Simulation summary

[DFT-r2SCAN] monoclinic ZrO2 (P21/c): orientation-averaged shear modulus G = 91.4 GPa, Young's modulus of a randomly oriented polycrystal = 236 GPa, C11 = 319 GPa, C12 = 176 GPa, C13 = 87.7 GPa, C33 = 249 GPa; vs experiment: shear modulus = 97 GPa (monoclinic, polycrystal, extrapolated to zero porosity), Young's modulus = 244 GPa (monoclinic, polycrystal, 298 K)
[r2SCAN+D4] Ca3Ga3TaSi2O14 (P321): orientation-averaged shear modulus G = 42.3 GPa, Young's modulus of a randomly oriented polycrystal = 113 GPa, effective isotropic Poisson ratio = 0.337, C11 = 164 GPa, C12 = 80.2 GPa, C13 = 82.6 GPa; vs experiment: C11 = 156.4 GPa (296 K, at constant electric field), C12 = 75.2 GPa (impedance and pulse-echo), C13 = 70.6 GPa (4.2 K, ultrasonic pulse-echo)
[revTPSS] ReB4 (P63/mmc): orientation-averaged shear modulus G = 234 GPa, Young's modulus of a randomly oriented polycrystal = 566 GPa, effective isotropic Poisson ratio = 0.212, C11 = 595 GPa, C12 = 144 GPa, C13 = 126 GPa
[vdW-DF3-opt2] sphalerite-type CdTe: orientation-averaged shear modulus G = 12.9 GPa, Young's modulus of a randomly oriented polycrystal = 34.9 GPa, effective isotropic Poisson ratio = 0.351, C11 = 49.2 GPa, C12 = 34.0 GPa, C13 = 34.0 GPa; vs experiment: shear modulus = 14.2 GPa, Young's modulus = 37.3 GPa, Poisson's ratio = 0.4, C11 = 53.51 GPa (zincblende, 298 K), C12 = 36.8 GPa (cubic, single crystal)
[HSEsol] fluorite CdF2 (Fm-3m): orientation-averaged shear modulus G = 35.1 GPa, Young's modulus of a randomly oriented polycrystal = 95.6 GPa, effective isotropic Poisson ratio = 0.363, C11 = 198 GPa, C12 = 76.0 GPa, C13 = 76.0 GPa; vs experiment: shear modulus = 33 GPa, Poisson's ratio = 0.358 (fluorite, 295 K, Hill average of single-crystal constants, ultrasonic pulse), C11 = 182.7 GPa (fluorite, single crystal, 300 K, ultrasonic), C12 = 66.74 GPa (fluorite, single crystal, 300 K, ultrasonic)
[r2SCAN+D3] L12 Ni3Al: orientation-averaged shear modulus G = 107 GPa, Young's modulus of a randomly oriented polycrystal = 274 GPa, effective isotropic Poisson ratio = 0.284, C11 = 287 GPa, C12 = 173 GPa, C13 = 173 GPa; vs experiment: shear modulus = 77.8 GPa (L1_2), Young's modulus = 203.1 GPa (L1_2), Poisson's ratio = 0.305 (cubic L12, ceramic, 300 K), C11 = 223 GPa (L1_2, single crystal, 298 K), C12 = 148 GPa (γ')
[PBE0] Bi12GeO20 (I23): orientation-averaged shear modulus G = 29.7 GPa, Young's modulus of a randomly oriented polycrystal = 76.1 GPa, effective isotropic Poisson ratio = 0.281, C11 = 121 GPa, C12 = 26.6 GPa, C13 = 26.6 GPa; vs experiment: shear modulus = 32 GPa, Young's modulus = 82 GPa, Poisson's ratio = 0.28, C11 = 128 GPa (single crystal, 300 K), C12 = 30.5 GPa (point group 23, single crystal)
[PBE0] portlandite Ca(OH)2: orientation-averaged shear modulus G = 19.1 GPa, Young's modulus of a randomly oriented polycrystal = 46.8 GPa, effective isotropic Poisson ratio = 0.228, C11 = 103 GPa, C12 = 31.2 GPa, C13 = 5.4 GPa; vs experiment: shear modulus = 20.9 GPa (single crystal, Brillouin scattering), Young's modulus = 38 GPa, Poisson's ratio = 0.225 (portlandite, polycrystal average from single-crystal elastic constants, Brillouin spectroscopy), C11 = 102.8 GPa (single crystal, Brillouin scattering), C12 = 30.2 GPa (single crystal, Brillouin scattering), C13 = 8.4 GPa (single crystal, Brillouin scattering)
[HSEsol] diopside (CaMgSi2O6) (C2/c): orientation-averaged shear modulus G = 72.8 GPa, Young's modulus of a randomly oriented polycrystal = 181 GPa, effective isotropic Poisson ratio = 0.240, C11 = 215 GPa, C12 = 76.2 GPa, C13 = 60.5 GPa; vs experiment: shear modulus = 67 GPa (clinopyroxene, 298 K), Young's modulus = 160.3 GPa (diopside, isotropic mean value for mineral), Poisson's ratio = 0.26 (diopside)
[BEEF-vdW] Ni3Sn4 (C2/m): orientation-averaged shear modulus G = 44.5 GPa, Young's modulus of a randomly oriented polycrystal = 115 GPa, effective isotropic Poisson ratio = 0.288, C11 = 160 GPa, C12 = 57.9 GPa, C13 = 54.0 GPa; vs experiment: shear modulus = 45 GPa, Young's modulus = 133.3 GPa (298 K), Poisson's ratio = 0.33 (298 K)
[revPBE+D3] pyrite-type NiS2 (Pa-3) (remark: D3 may have made this false): orientation-averaged shear modulus G = 60.4 GPa, Young's modulus of a randomly oriented polycrystal = 154 GPa, effective isotropic Poisson ratio = 0.271, C11 = 190 GPa, C12 = 73.3 GPa, C13 = 73.3 GPa
[DFT-PBEsol] hcp Er: orientation-averaged shear modulus G = 30.8 GPa, Young's modulus of a randomly oriented polycrystal = 75.6 GPa, effective isotropic Poisson ratio = 0.227, C11 = 85.5 GPa, C12 = 24.4 GPa, C13 = 25.5 GPa; vs experiment: shear modulus = 29.62 GPa (298 K, average of experimental values), Young's modulus = 69.9 GPa (CRC handbook value), Poisson's ratio = 0.238 (derived from other measured elastic data), C11 = 86.3 GPa (hcp, single crystal, 298 K, adiabatic), C12 = 30.5 GPa (hcp, single crystal, 298 K), C13 = 22.7 GPa (hcp, single crystal, 298 K)
[BLYP] L12 ZrRh3: orientation-averaged shear modulus G = 92.8 GPa, Young's modulus of a randomly oriented polycrystal = 239 GPa, effective isotropic Poisson ratio = 0.286, C11 = 277 GPa, C12 = 140 GPa, C13 = 140 GPa
[r2SCANh] orthorhombic LaGaO3 (Pnma): orientation-averaged shear modulus G = 92.3 GPa, Young's modulus of a randomly oriented polycrystal = 238 GPa, effective isotropic Poisson ratio = 0.287, C11 = 301 GPa, C12 = 110 GPa, C13 = 116 GPa
[BEEF-vdW] fluorite EuF2: orientation-averaged shear modulus G = 27.8 GPa, Young's modulus of a randomly oriented polycrystal = 72.0 GPa, effective isotropic Poisson ratio = 0.294, C11 = 103 GPa, C12 = 35.6 GPa, C13 = 35.6 GPa; vs experiment: shear modulus = 30.81 GPa (fluorite, 300 K, Hill average, ultrasonic pulse), Poisson's ratio = 0.294 (fluorite, 300 K, Hill average, ultrasonic pulse), C11 = 121.6 GPa (fluorite, single crystal, 77 K, ultrasonic), C12 = 43.4 GPa (fluorite, single crystal, 300 K, ultrasonic)
[rVV10] orthorhombic CoP: orientation-averaged shear modulus G = 101 GPa, Young's modulus of a randomly oriented polycrystal = 255 GPa, effective isotropic Poisson ratio = 0.258, C11 = 321 GPa, C12 = 118 GPa, C13 = 108 GPa
[BLYP] cubic Laves phase ZrMo2: orientation-averaged shear modulus G = 46.0 GPa, Young's modulus of a randomly oriented polycrystal = 127 GPa, effective isotropic Poisson ratio = 0.378, C11 = 224 GPa, C12 = 148 GPa, C13 = 148 GPa; vs experiment: shear modulus = 66.1 GPa (C15 Laves, polycrystal, sample with 5% Mo, corrected for porosity, ultrasonic pulse-echo)
[r2SCAN+D4] hexagonal close-packed Lu: orientation-averaged shear modulus G = 36.8 GPa, Young's modulus of a randomly oriented polycrystal = 88.2 GPa, effective isotropic Poisson ratio = 0.199, C11 = 100 GPa, C12 = 33.9 GPa, C13 = 17.1 GPa; vs experiment: shear modulus = 27.2 GPa (hcp), Young's modulus = 68.5 GPa (hcp), Poisson's ratio = 0.261 (hcp), C11 = 86.23 GPa (single crystal, ultrasonic), C12 = 32 GPa (single crystal), C13 = 28 GPa (hcp, single crystal, 300 K, adiabatic)
[PBE+D3] 2H-MoSe2 (P63/mmc): orientation-averaged shear modulus G = 41.1 GPa, Young's modulus of a randomly oriented polycrystal = 98.9 GPa, effective isotropic Poisson ratio = 0.201, C11 = 186 GPa, C12 = 41.0 GPa, C13 = 13.1 GPa; vs experiment: C11 = 191 GPa (single crystal, micro-Brillouin light scattering), C12 = 49 GPa (single crystal, micro-Brillouin light scattering)
[revPBE] bixbyite In2O3: orientation-averaged shear modulus G = 55.1 GPa, Young's modulus of a randomly oriented polycrystal = 145 GPa, effective isotropic Poisson ratio = 0.319, C11 = 211 GPa, C12 = 95.3 GPa, C13 = 95.3 GPa; vs experiment: In2O3 (phase not stated): Young's modulus = 160.03 GPa (film, 298 K, crystallised by plasma bombardment at -800 V bias, on glass, 30 nm indentation depth, nanoindentation)
[HSEsol] layered perovskite Sr2RuO4 (I4/mmm): orientation-averaged shear modulus G = 81.3 GPa, Young's modulus of a randomly oriented polycrystal = 208 GPa, effective isotropic Poisson ratio = 0.278, C11 = 331 GPa, C12 = 82.0 GPa, C13 = 76.0 GPa; vs experiment: shear modulus = 66.79 GPa (single crystal, 295 K), C11 = 232 GPa (single crystal, 300 K, resonant ultrasound spectroscopy), C12 = 128 GPa (single crystal, 4 K, pulse-echo ultrasound), C13 = 71 GPa (300 K, resonant ultrasound spectroscopy)
[SCAN] A15 Mo3Si (Pm-3n): orientation-averaged shear modulus G = 134 GPa, Young's modulus of a randomly oriented polycrystal = 344 GPa, effective isotropic Poisson ratio = 0.285, C11 = 492 GPa, C12 = 153 GPa, C13 = 153 GPa; vs experiment: Young's modulus = 295 GPa (A15), C11 = 505 GPa (single crystal, nanoindentation)
[DFT-PBEsol] wolframite InTaO4 (P2/c): orientation-averaged shear modulus G = 71.0 GPa, Young's modulus of a randomly oriented polycrystal = 188 GPa, effective isotropic Poisson ratio = 0.326, C11 = 257 GPa, C12 = 152 GPa, C13 = 149 GPa
[revPBE+D3] 1T-TiSe2: orientation-averaged shear modulus G = 37.9 GPa, Young's modulus of a randomly oriented polycrystal = 91.9 GPa, effective isotropic Poisson ratio = 0.212, C11 = 125 GPa, C12 = 26.2 GPa, C13 = 24.0 GPa; vs experiment: C11 = 120 GPa (trigonal, single crystal, inelastic neutron scattering), C12 = 42 GPa